* tetragonal Ti2Ru4Ni2Al3Si (I4mm, no. 107), (001)-plane biaxial strain: -3%: PET-OMat-S (machine-learned potential) strain energy 30.09 meV atom⁻¹, mean in-plane stress σ∥ (positive = tensile) -11.99 GPa
* orthorhombic SnPtO4 (Cmmm, no. 65), (100)-plane biaxial strain: -1.5%: r2SCAN longest Pt–X distance (X = first-shell neighbor) 1.993 angstrom, out-of-plane strain ε⊥ for the (100) orientation 0.532 %
* orthorhombic AuPd3 (Cmmm, no. 65): r2SCAN bulk modulus B0 176 GPa
* tetragonal Sc3Al2N5 (I-4m2, no. 119): B3PW91 calculated minimum direct band gap 3.678 eV
* monoclinic PtSeTe (C2/m, no. 12): optB88-vdW E_f -0.35 eV atom⁻¹
* tetragonal CuInTe2 (I-42d, no. 122), uniaxial strain ∥ [001]: -0.75%: r2SCAN strain energy 0.209 meV atom⁻¹, σ (uniaxial, tension positive) -0.280 GPa
* CO2-III (Cmce), at 4 GPa: PBEsol+D3 volume per atom 11.0 Å³ per atom [observed: CO2 (Pa-3) at ambient pressure: volume 14.82 Å³/atom (150 K, diffraction)]
* monoclinic TiNi2Al5 (P2/m, no. 10): r2SCAN+rVV10 E_f -0.25 eV atom⁻¹